With HSE06, we obtain for antiperovskite Mg3SbN a calculated least direct gap of 1.56 eV, a calculated band gap with spin-orbit coupling of 1.26 eV, a density of 4.24 g/cm³ and an energy above competing phases of -50 meV/atom. Experiment gives Mg3SbN (Pm-3m) a smallest direct gap of 1.3 eV (film, 295 K, optical absorption onset). Calculations on V36Rh17GeC18 (space group P-6m2, no. 187) with r2SCAN yield an energy of formation of -0.55 eV per atom. Calculations on ordered ZnTe0.0625Se0.9375 (space group Cm, no. 8) with r2SCANh yield a calculated band gap of 2.45 eV. Calculations on monoclinic wolframite-type CuWO4 with r2SCAN yield a bulk modulus of 145 GPa. As measured, CuWO4 (triclinic cuproscheelite, P-1) has a bulk modulus of 139 GPa (high-pressure powder x-ray diffraction). With r2SCAN, we obtain for the (001) surface plane of scheelite-type KRuO4 an ionization potential of 5.40 eV. Calculations on KNaS2O7 (space group P-1, no. 2) with r2SCAN yield a net moment of 0.00 μB per atom. Calculations on SrCu2GeSe4 (space group Ama2, no. 40) with HSE06 yield a calculated least direct gap of 1.85 eV. With r2SCAN, we obtain for Nb4GaGeC2 (space group P-6m2, no. 187) a density of 7.75 g/cm³, an energy above competing phases of 21 meV/atom, a cohesive energy of 6.55 eV/atom and a states at Fermi level of 0.34 per eV per atom. Calculations on MoNi2Ir (space group Pnma, no. 62) with r2SCAN yield an energy of formation of -0.17 eV per atom. Calculations on chalcopyrite CdSnP2 (space group I-42d) with evGW0 from r2SCAN yield a least direct gap by evGW0 of 1.23 eV. In the lab, it shows a band gap of 1.17 eV (chalcopyrite, 298 K, direct). With the study of adsorption in HSE06+D4 (starting from r2SCAN's structures), we obtain for the (001) surface plane of CaCuGa (space group C2/m, no. 12) an adsorption energy of S by HSE06+D4 of -2.11 eV. With r2SCAN+rVV10, we obtain for Sr5Nb4O15 (space group P-3c1, no. 165) an energy of formation of -3.28 eV per atom. With r2SCAN, we obtain for La3Co (space group Pnma, no. 62) a calculated band gap of 0.00 eV. As measured, La3Co (Pnma) has a band gap of 0 eV (a metal, no gap). Calculations on La2BiTe (space group R-3m, no. 166) with r2SCAN+rVV10 yield a shear modulus of 30 GPa and a Young's modulus of 77 GPa. With r2SCAN, from the Fermi surface, we obtain for Fe5Al6 (space group Immm, no. 71) a mean plasma frequency of 2.20 eV. With r2SCAN+rVV10, we obtain for CuZnGaS3 (space group I-42d, no. 122) (elements: metals) an energy of the cheapest swap of two unlike atoms of 0.30 eV. Calculations on the (102) surface plane of CuZn2AlS4 (space group I-42m, no. 121) with r2SCAN yield an adsorption energy of whole H2 in r2SCAN of -0.09 eV. With r2SCAN, we obtain for Ga2Si2O7 (space group P21/c) (remark: without LO-TO splitting) a top optical phonon of 1197 cm⁻¹. With r2SCAN, we obtain for the (11-1) surface plane of CaZn31O16Se16 (space group C2, no. 5) a surface energy of 0.56 J/m². With the study of adsorption in HSE06+D4 (starting from r2SCAN's structures), we obtain for the (0001) surface of La6WO12 (space group R-3) an adsorption energy of H by HSE06+D4 of 0.294 eV. Calculations on Fe2Pt3 (space group Fdd2, no. 43) with r2SCAN yield a net moment of 1.54 μB per atom. With r2SCAN, we obtain for Bi3ScO6 (space group R-3, no. 148) an electronic permittivity by r2SCAN of 5.44. Calculations on ScTaN2 (space group R-3m, no. 166) (spin-restricted) with r2SCAN yield a density of 9.74 g/cm³, a cohesive energy of 7.11 eV/atom and a states at Fermi level of 0.309 per eV per atom. Calculations on the (100) surface plane of Fe3Co (space group P4/mmm, no. 123) with r2SCAN yield an adsorption energy of whole H2O in r2SCAN of -0.45 eV. Calculations on Er2Sn2O7 pyrochlore with HSE06 yield a density of 8.26 g/cm³ and an energy above competing phases of -41 meV/atom. Calculations on Ba6Al2O8(O2) (space group I4/m, no. 87) with DD-r2SCANH with spin-orbit coupling yield a calculated band gap of 4.94 eV. Calculations on Ba2Zn (space group I4/mmm) with optB86b-vdW yield a barrier to sliding of 8.42 meV/Å² and a barrier to sliding, at the harder gap if there are two of 8.42 meV/Å². Calculations on the (111) surface of Sc4MgRh (space group F-43m) with r2SCAN yield a surface energy of 1.16 J/m². With HSE06, we obtain for stannite Cu2CdSiTe4 a calculated band gap of 1.32 eV. Calculations on an interstitial H atom in Ca6Si2O (space group P2_1/c, no. 14) with the study of a defect in DD-RSH-CAM (with r2SCAN's lattice and size correction) yield a formation energy of interstitial H⁺ at the valence-band top, from H2 gas, by DD-RSH-CAM of -0.53 eV. With r2SCAN, we obtain for the (010) surface plane of Sc3Ge4 (space group Cmcm, no. 63) an adsorption energy of whole NH3 in r2SCAN of -1.19 eV. Calculations on the (01-12) surface plane of Sr8Ca18MgO27 (space group R-3m, no. 166) with r2SCAN yield a surface energy of 0.65 J/m².